{"formula": "VSnO4", "sg": "I4_1md, no. 109", "case": "spins up-down-up-down", "xc": "HSE06", "net moment [μB/atom]": 0.00}
{"formula": "Mg4Sn3", "sg": "Immm, no. 71", "case": "+1.8% shear strain between [100] and [010]", "xc": "PET-OMAD-S (machine-learned potential)", "energy relative to the unstrained cell [meV/atom]": 0.298, "shear stress [GPa]": 0.229}
{"formula": "ordered Hf3Zr0.5Ti0.5N", "sg": "I4/mmm, no. 139", "xc": "PET-OMat-S (machine-learned potential)", "volume [Å³/atom]": 18.0}
{"formula": "Cr8Ir", "sg": "I4/mmm", "xc": "PET-OMat-S (machine-learned potential)", "lowest optical phonon at the zone centre (negative if imaginary) [cm⁻¹]": 105.0}
{"formula": "ordered InP0.2As0.8", "sg": "Imm2, no. 44", "case": "+2.25% biaxial strain in the (100) plane, other dimensions held", "xc": "revTPSS", "computed band gap [eV]": 0.00}
{"formula": "MoOBr2", "sg": "C2/m, no. 12", "case": "+2.4% biaxial strain in the (100) plane", "xc": "SG4", "density of states within about 0.2 eV of the Fermi level [states/eV per atom]": 0.418}
{"formula": "MgGeSe2", "sg": "P4/mmm", "xc": "r²SCAN", "elastic constant C44 [GPa]": 34.71, "Poisson's ratio (Hill average)": 0.217, "longitudinal speed of sound in a polycrystal [km/s]": 5.018, "transverse speed of sound in a polycrystal [km/s]": 3.017, "elastic Debye temperature [K]": 358.2}
{"formula": "α-CsPbCl3", "case": "-2% biaxial strain in the (001) plane", "xc": "PBEsol", "volume [Å³/atom]": 34.0, "lab value": "unstrained CsPbCl3 (Pm-3m): volume = 35.22 Å³/atom (diffraction)"}
{"formula": "C21H12OTe2", "sg": "P2/c", "xc": "DSH", "remark": "doubtful: the cells may differ in a second way, such as a distortion that only some of them made, so their differences needn't come from the stated change", "computed smallest direct gap [eV]": 1.998}
{"formula": "TiAg5", "sg": "P4/mmm", "xc": "MACE-MPA-0 (machine-learned potential)", "energy of formation [eV/atom]": 0.02}
{"formula": "H2InCl5", "sg": "P1, no. 1", "case": "on the lattice of H2GaCl5", "xc": "HSE06+D3", "mean distance to the nearest neighbour [Å]": 1.766, "mean distance from the In site to its 4 nearest neighbours [Å]": 2.400}
{"formula": "MgScTa", "sg": "I4mm, no. 107", "case": "on the lattice of MgScZr", "xc": "r²SCAN", "density of states within about 0.2 eV of the Fermi level [states/eV per atom]": 0.859, "mean Fermi velocity [10⁵ m/s]": 3.115, "elastic constant C11 [GPa]": 99.18, "elastic constant C12 [GPa]": -3.65, "elastic constant C13 [GPa]": 48.44, "elastic constant C33 [GPa]": 35.23}
{"formula": "calcium ferrite-type CaAl2O4", "xc": "v2-sregTM", "computed smallest direct gap [eV]": 4.960}
{"formula": "As4Se5", "sg": "P21/m", "xc": "HSE06+D3", "computed smallest direct gap [eV]": 2.294}
{"formula": "Zr4Ir2Co", "sg": "R-3m", "case": "at 8 GPa", "xc": "PBEsol", "density of states within about 0.2 eV of the Fermi level [states/eV per atom]": 0.753, "spin polarisation near the Fermi level [%]": 17.32, "largest spin moment on one atom [μB]": 0.801}
{"formula": "ErSeBr", "sg": "Pmmn, no. 59", "xc": "r2SCAN+D3(BJ)", "remark": "not the ground state", "volume [Å³/atom]": 30.1}
{"formula": "ScSbS2", "sg": "C2/c, no. 15", "xc": "r²SCAN", "density [g/cm³]": 4.022, "mean distance to the nearest neighbour [Å]": 2.577, "lattice constant a [Å]": 16.57, "lattice constant b [Å]": 3.627, "lattice constant c [Å]": 6.397, "β of the conventional cell [°]": 97.43}
{"formula": "Na2BaNb2O7", "sg": "I4/mmm, no. 139", "xc": "PBEsol", "volume [Å³/atom]": 13.3}
{"formula": "Mn4RhPdNi2", "sg": "Cmmm, no. 65", "case": "at 10 GPa", "xc": "PBEsol", "computed band gap [eV]": 0.00}
{"formula": "Ag2CdGeSeTe3", "sg": "Aem2, no. 39", "case": "Cm order with 42% unlike pairs", "xc": "r²SCAN", "energy of formation [eV/atom]": -0.24}
{"formula": "T′-phase La2CuO4", "xc": "PBEsol+DMFT", "largest lasting moment of a d shell in the paramagnet [μB]": 0.166, "largest instantaneous moment of a d shell [μB]": 0.741, "mass enhancement of the quasiparticles": 1.536}
{"formula": "Zr4Au4AlGa3", "sg": "P-43m", "case": "+1% uniaxial strain along [001]", "xc": "PBEsol", "onset of strong absorption (10 per μm) [eV]": 1.247, "reflectance at 589 nm [%]": 53.80, "refractive index at 589 nm": 5.174, "extinction coefficient at 589 nm": 2.585, "refractive index at 193 nm": 1.515, "extinction coefficient at 193 nm": 2.056}
{"formula": "Li3CuF6", "sg": "R3, no. 146", "xc": "PBEsol+U+D3(BJ)", "largest spin moment on one atom [μB]": 1.110}
{"formula": "Fe5Al3", "sg": "Cmmm, no. 65", "case": "-0.75% uniaxial strain along [001]", "xc": "LDA", "volume [Å³/atom]": 10.7}